AlBNAs (space group P-6m2), at 1.5 GPa / PBE+D3(BJ) / cell volume per atom: 14.3 Å^3/atom
TiSi (space group Cmmm), +1% biaxial strain in the (010) plane / DFT-PBEsol / maximum distance from Si to its first-shell neighbors: 2.792 Å / perpendicular strain ε⊥ along the (010) normal: -1.337 %
KI (space group Fm-3m, no. 225) / PW91 / cell volume per atom: 46.1 Å^3/atom; vs expt.: volume 44.09 Å³/atom (diffraction)
Sn2Co3 (space group R-3m, no. 166), (0001) plane strained biaxially by +3% / DFT-PBEsol / net magnetization: 0.27 μB per atom
Ni8CoFe3 (space group Pmmm, no. 47), (001) plane strained biaxially by -2.4% / DFT-PBEsol / cell volume per atom: 10.4 Å^3/atom
BiSbSeTe2, nanosheet, biaxial in-plane strain ε = +1.5% / HSE06@PBE (remark: doubtful) / electron affinity (EA): 4.18 eV
Hg2MgTe3 (space group I-4m2, no. 119), ε_[110] = -0.8%, uniaxial / DFT-PBEsol / E_strained − E_unstrained: 0.152 meV atom⁻¹ / uniaxial stress (+ tensile, − compressive): -0.173 GPa
Ga2Zn2Te5 (space group P-3m1, no. 164) / DFT (LDA) / cell volume per atom: 23.8 Å^3/atom
hexagonal BN, -4.5% (0001) biaxial strain, out-of-plane dimension fixed / GW (G0W0 from PBE) / theoretical Eg: 5.67 eV; vs expt.: unstrained BN (hexagonal, P63/mmc): band gap 5.97 eV (single crystal)
Sn4Ge9C3 (space group P3m1, no. 156) / PET-OMAD-S (machine-learned potential) (remark: without LO-TO splitting) / top zone-centre optical mode: 620 cm^-1
SnTe5 (space group Cmcm, no. 63) / PBE+D3(BJ) / cell volume per atom: 31.9 Å^3/atom
MoK3I6 (space group Fm-3m, no. 225), fixed K3MoBr6 cell / DFT-r2SCAN / net magnetization: 0.30 μB per atom
Co3NiSi8 (space group Cmmm), -1.6% biaxial strain in the (001) plane / DFT-PBEsol / length of lattice vector a: 7.398 Å / lattice parameter b: 10.48 Å / c-axis length: 3.811 Å / density: 5.170 g cm⁻³ / mean nearest-neighbour (NN) spacing: 2.271 Å / distance from nickel to the closest atom in its first coordination shell: 2.305 Å
Pd2CoTi3Ge3 (space group Amm2, no. 38) / DFT (LDA) / DOS near EF (about ±0.2 eV): 0.782 states/eV per atom
AlGa2SbAs2 (space group Pm, no. 6) / DFT-PBE (remark: without LO-TO splitting) / top zone-centre optical mode: 344 cm^-1
ordered Hf0.5Ti0.5N (space group R3m, no. 160) / DFT-PBEsol / density: 8.073 g cm⁻³ / mean nearest-neighbour (NN) spacing: 2.012 Å / length of lattice vector a: 3.335 Å / c-axis length: 16.29 Å / average distance from the Ti site to its 4 nearest neighbors: 1.998 Å
MnCrTe2 (space group Pnnm, no. 58), (001) plane strained biaxially by +0.75% / DFT (LDA) / DOS near EF (about ±0.2 eV): 0.796 states/eV per atom / maximum local spin moment: 2.936 μB / E_strained − E_unstrained: 0.560 meV atom⁻¹ / half-trace of the in-plane stress tensor (compression negative): 0.824 GPa
ordered GaSe0.5S0.5 (space group P63mc, no. 186), +2% uniaxial deformation along [1-100], cell otherwise fixed / PBE+D3(BJ) / theoretical Eg^dir: 1.010 eV
PtCrSe4 (space group P-3m1, no. 164) / rev-vdW-DF2 / cell volume per atom: 20.5 Å^3/atom
ordered In0.6Al0.4As (space group Cm, no. 8), (100) plane strained biaxially by +3% / MACE-MPA-0+D3(BJ) (machine-learned potential) / cell volume per atom: 26.9 Å^3/atom
VIr3 (space group Pm-3m) / SevenNet-l3i5 (machine-learned potential) / ΔEf: -0.46 eV atom⁻¹
ZrSSe (space group P3m1), on the lattice of SnSSe / rev-vdW-DF2 / compression modulus: 30 GPa
CdMnC2O6 (space group R-3, no. 148) / DFT-PBEsol / softest optical mode frequency at q = 0 (negative if unstable): 113.4 cm^-1
ordered W0.5Mo0.5SSe, nanosheet, biaxial in-plane strain ε = +1.6% / DFT-HSE06 / theoretical Eg^dir: 1.956 eV